compound	space group	case	functional	remark	result	expt.
ordered ZnS0.5Se0.5	Pmc21	-	DFT (LDA)	-	computed E_gap 1.7 eV	-
ordered In0.5Ga0.5Se	P63mc	ultrathin sheet, 3 layers	PBE+D3(BJ)	doubtful	EA 4.4 eV	-
(101)-oriented Ta2Co surface	I4/mcm	3.8 Å film	EAM (force field)	-	surface formation energy 2.3 J/m²	-
KFeCl3	Pnma	-	DFT-PBEsol	-	largest local spin magnetic moment μ_spin 3.409 Bohr magnetons	ordered moment = 4.1 μB (for Fe, 4.2 K, neutron powder diffraction)
(001)-oriented scheelite ZrGeO4 surface	-	7.9 Å film	DFT-r2SCAN	-	ionization potential 7.8 eV	-
(11-20)-oriented ordered ZnS0.6Se0.4 surface	R3m	5.9 Å film	DFT-PBE	-	EA 3.6 eV	-
Au3Mg2	P-3m1	-	DFT-PBEsol	-	computed E_gap 0.0 eV	-
ordered Ge0.3Si0.7	Cm	Ge_Si^0 defect (site 7 of 7), 30-atom cell, Si-rich	MS2	doubtful: it includes the strain energy of another functional's geometry	energy of formation -0.1 eV	-